First-principles data

compound  space group  functional  remark  cell volume per atom [Å3/atom]  observed
NiPtW  Imm2, #44  DFT-PBE  -  14.0  -
Hf2ZrSnO8  Pm  DFT-PBEsol  -  11.2  -
W$_{2}$ZrHf$_{3}$N$_{6}$  R3, #146  DFT (r2SCAN)  -  11.3  -
ordered Mg$_{2}$Si$_{0.75}$Ge$_{0.25}$  Pm-3m, #221  DFT-PBE  -  21.6  -
GeNiSi  F-43m, #216  DFT-PBEsol  -  14.1  -
HfTiC  Cmmm  PET-OMat-S (machine-learned potential)  -  14.8  -
iron trichloride  P312, #149  rev-vdW-DF2  -  22.6  FeCl3 (R-3): volume = 23.04 Å³/atom (diffraction)
Al$_{3}$CuAg  P3m1, #156  DFT-PBEsol  -  16.0  -
SnNiAg$_{2}$  P4/nmm, #129  PET-OMat-S (machine-learned potential)  -  17.1  -
AlCuTa$_{2}$  Pmmm, #47  DFT-PBE  -  15.9  -
vanadium monoarsenide  P6$_{3}$/mmc, #194  PET-OMat-S (machine-learned potential)  -  15.3  -
PdPt3  Pm-3m  WC  -  15.0  -
CdAgSb  F-43m, #216  PET-OMAD-S (machine-learned potential)  -  23.4  -
Ag$_{10}$SbPS$_{8}$  Cm, #8  DFT-PBEsol  -  19.6  -
NbTaAsP  Imm2, #44  DFT-PBEsol  -  16.3  -
Zn$_{6}$Te$_{4}$SSe  P-4m2, #115  DFT (LDA)  -  24.8  -
NiCoB  Fmmm, #69  DFT-PBE  -  8.7  -
MgTi  Pm-3m, #221  DFT-PBEsol  -  18.4  -
rubidium aluminate  Pna2$_{1}$, #33  DFT-PBE  -  16.1  RbAlO2 (Fd-3m): volume = 15.47 Å³/atom (diffraction)
ZrVC2  R-3m  DFT (r2SCAN)  -  10.9  -
ordered Mg$_{0.5}$Cd$_{0.5}$Te  R3m, #160  PET-OMAD-S (machine-learned potential)  -  33.8  -
Al$_{5}$GaSb$_{4}$As$_{2}$  Pm, #6  PET-MAD-S 1.6 (machine-learned potential)  -  27.1  -
maslovite (BiPtTe)  -  DFT-PBE  -  25.7  -
NiCo  P4/mmm, #123  DFT-PBEsol  -  10.4  -
Mo$_{2}$CaSrO$_{8}$  I-4, #82  DFT-PBE  -  14.3  -
B2 CoAl  -  DFT-PBEsol  -  11.2  -
rubidium cadmium tribromide  Pm-3m, #221  DFT-PBEsol  -  32.6  -
magnesium cobaltite  Cmcm, #63  PET-OMat-S (machine-learned potential)  -  8.8  -
W$_{2}$NbTaO$_{8}$  Cmm2, #35  DFT-PBEsol  -  11.4  -
SnMg$_{3}$  Cmmm, #65  PET-OMat-S (machine-learned potential)  -  23.1  -
ZrNb  P21/m  SevenNet-l3i5 (machine-learned potential)  doubtful: it relaxed to a cell whose proportions differ from the given one's by over 8%  20.7  -
PbSr$_{2}$Cs$_{3}$Cl$_{9}$  P-3m1, #164  PET-OMAD-S (machine-learned potential)  -  35.5  -